First-principles data

compound & space group & theory & formation energy from the elements [eV/atom] & experiment \\
\hline
ScCoSi$_2$ & Cmcm, orthorhombic & r2SCAN & -0.7 & - \\
Ba$_2$PbSnO$_6$ & Fm$\bar{3}$m, cubic & PBEsol & -2.0 & - \\
H$_3$BO$_3$ & P6/m, hexagonal & PBE & -1.6 & H3BO3 (P-1): formation enthalpy -1094.8 kJ/mol (298.15 K) \\
anatase TiO2 & I41/amd & r2SCAN & -3.3 & formation enthalpy -939.7 kJ/mol, or -3.246 eV/atom (anatase, 298 K) \\
LuOCl & R$\bar{3}$m, rhombohedral & r²SCAN+rVV10 & -3.5 & formation enthalpy -987.3 kJ/mol (solution calorimetry in 1.000 N HCl) \\
Dy$_2$AuAl$_6$Si$_4$ & R$\bar{3}$m, rhombohedral & PBE & -0.4 & - \\
SrThTe$_2$ & P6$_3$/mmc, hexagonal & HSEsol & -1.6 & - \\
LiLa$_2$Al & Fm$\bar{3}$m, cubic & r2SCAN & -0.2 & - \\